DFT results

With GGA-PBE, we obtain for layered perovskite Ta₂SrLi₂O₇ (I4/mmm) (biaxial ε_∥ = -1.2%, (001) plane) a cell volume per atom of 12.1 A^3/atom. Experiment gives unstrained Ta2SrLi2O7 (I4/mmm) a volume of 11.83 Å³/atom (diffraction).

Calculations on Ga₂ZnTe₄ (Ama2) with GGA-PBE yield a D_calc of 5.375 g/cm³, a mean nearest-neighbour distance of 2.652 Å, a length of lattice vector a of 8.588 Å, a b lattice parameter of 8.560 Å and a unit cell dimension c of 12.02 Å. Measurements on Ga2ZnTe4 (defect chalcopyrite, I-4) find a density of 5.67 g/cm³ (structure type marked uncertain).

With SCAN, we obtain for anatase TiO₂ (I4₁/amd) a calculated direct gap E_g,dir of 2.862 eV. Measurements on it find a smallest direct gap of 3.98 eV (anatase, experiment quoted from earlier work).

With GGA-PBEsol, we obtain for CoMoZrSi₂ (I4̄m2) (biaxial ε_∥ = +1%, (001) plane) a length of lattice vector a of 3.782 Å, a unit cell dimension c of 10.48 Å, a D_calc of 6.694 g/cm³, a mean nearest-neighbour distance of 2.462 Å, a shortest Zr–neighbor distance in the first coordination shell of 2.912 Å and a longest Zr bond length in the first coordination shell of 3.232 Å.

With r²SCAN, we obtain for Al₂YLaO₆ (Imm2) an electron effective mass of 0.78 m0.

Calculations on VNiAg₂F₇ (Imma) with PBE+U yield a length of lattice vector a of 7.455 Å, a b lattice parameter of 10.51 Å and a unit cell dimension c of 7.866 Å.

Calculations on PbZrBa₂O₆ (P4/mmm) (at the lattice parameters of Ba₂TiPbO₆) with WC yield a calculated E_gap of 1.84 eV.

With GGA-PBEsol, we obtain for ScLiO₂ (I4₁/amd) an E_f of -3.10 eV atom⁻¹.

Calculations on W₂VCN₂ (Cm) (biaxial ε_∥ = +1.5%, (010) plane) with GGA-PBEsol yield an electronic DOS in a window of about ±0.2 eV centered on the Fermi energy of 0.355 states/eV per atom, a total energy per atom referenced to zero strain of 11.38 meV atom⁻¹ and an average in-plane stress (tensile positive) of 13.03 GPa.

Calculations on ZnPtTi₄ (C2/m) with LDA yield an average distance from the Ti site to its first coordination shell of 2.864 Å.

Calculations on SnGe2O6 (C222) (at 2.5 GPa) with MACE-MPA-0 (machine-learned potential) yield a cell volume per atom of 18.1 A^3/atom.

With HSE, we obtain for a two-dimensional crystal of ZrHfSe₄ an ionization potential of 5.89 eV.

With GGA-PBE, we obtain for Y₂GeO₅ (C2/c) (biaxial ε_∥ = -1.6%, (001) plane) an electron effective mass of 0.48 m0.

Calculations on α-Sn (Fd3̄m) with GGA-PBE yield a VRH Poisson's ratio of 0.261, a Vickers hardness predicted by an empirical model of 3.104 GPa, a polycrystalline longitudinal elastic wave velocity v_l of 3.447 km/s, a speed of sound (shear waves, polycrystal) of 1.960 km/s and a θ_D^el of 194.9 K. Experimentally, it has a Debye temperature of 210 K (gray, calorimetric, low-temperature limit). Experimentally, Sn (I41/amd) has a Poisson's ratio of 0.33 (293 K, annealed) and a longitudinal speed of sound of 3.43 km/s. Experimentally, Sn (body-centred tetragonal, I41/amd) has a Knoop hardness of 7 kgf/mm². Experimentally, Sn (β-Sn (white), I41/amd) has a transverse speed of sound of 1650 m/s, or 1.65 km/s (293 K).

With GFN1-xTB (tight binding), we obtain for hexagonal-diamond Ge (remark: without LO-TO splitting) an ω_max(Γ) of 232 cm^-1. In experiments on it, the highest zone-centre phonon is 299 cm⁻¹ (4-layer polytype, powder, Raman).

With MACE-MPA-0 (machine-learned potential), we obtain for Sn₂In₃Ni₃ (Pmm2) a cell volume per atom of 20.8 A^3/atom.

Calculations on Mg2HgSTe2 (P3m1) with revPBE yield a calculated direct gap E_g,dir of 0.807 eV.

Calculations on HfF2I2 (Cmmm) (-0.8% uniaxial strain along [100]) with PBE+D3(BJ) yield a calculated direct gap E_g,dir of 1.569 eV.

With BLYP, we obtain for Ga₃InP₂As₂ (Pmm2) (biaxial ε_∥ = +1%, (001) plane) an electron effective mass of 0.05 m0.

Calculations on Zn₄Hg₄S₃Te₅ (P3m1) with GGA-PBEsol yield a length of lattice vector a of 4.257 Å, a unit cell dimension c of 28.27 Å, a D_calc of 6.731 g/cm³ and a mean nearest-neighbour distance of 2.557 Å.

Calculations on Ga₂Th (I4₁/amd) (biaxial ε_∥ = -0.8%, (001) plane) with MACE-MPA-0 (machine-learned potential) yield a min. optical phonon freq. at Γ (imag. as negative) of 57.84 cm^-1.

With GGA-PBEsol, we obtain for InScN₂ (R3̄m) (biaxial ε_∥ = +1%, (101̄0) plane) a min. optical phonon freq. at Γ (imag. as negative) of 121.1 cm^-1.

Calculations on Ga₅InAs₅Sb (P3m1) (biaxial ε_∥ = -1.2%, (0001) plane) with r²SCAN yield a strain perpendicular to the (0001) plane of 0.471 %.

With revPBE, we obtain for VCsI₃ (P6₃/mmc) (ferromagnetically ordered) a largest single-site spin moment (m_max) of 2.516 μ_B. In experiments on VCsI3 (CsNiCl3 type, P63/mmc), the ordered moment is 1.64 μB (for V, neutron diffraction).

Calculations on a two-dimensional crystal of Mo₂SSe₃ with vdW-DF-cx (remark: doubtful) yield a CBM depth below vacuum of 3.81 eV.

With r²SCAN, we obtain for Al₂AsSb (P3m1) (biaxial ε_∥ = -2%, (0001) plane) a length of lattice vector a of 4.095 Å, a unit cell dimension c of 20.88 Å, a D_calc of 4.117 g/cm³, a mean nearest-neighbour distance of 2.511 Å, a shortest Sb–neighbor distance in the first coordination shell of 2.584 Å and a longest Sb bond length in the first coordination shell of 2.665 Å.

Calculations on Al2TaVO8 (Cm) with GGA-PBEsol yield a cell volume per atom of 11.2 A^3/atom.

With r²SCAN, we obtain for a two-dimensional crystal of GeSb₂SeTe₃ (strained +1.5% along both in-plane axes) (remark: doubtful) an ionization potential of 5.24 eV.

Calculations on Al₂GaN₃ (Cm) with HSE06@PBE yield a calculated E_gap of 4.47 eV. Experimentally, Al2GaN3 (alloy, P63mc) has a band gap of 4.87 eV (film, optical transmittance and reflectance).

Calculations on Sb2STe2 (Cm) (at 3 GPa) with r2SCAN+D3(BJ) yield a cell volume per atom of 27.7 A^3/atom.

Calculations on zinc blende AlP (F4̄3m) with GGA-PBE yield a cell volume per atom of 20.9 A^3/atom.

Calculations on NiPd₃Co₃Fe₇ (P4mm) with GGA-PBE yield a cell volume per atom of 12.5 A^3/atom.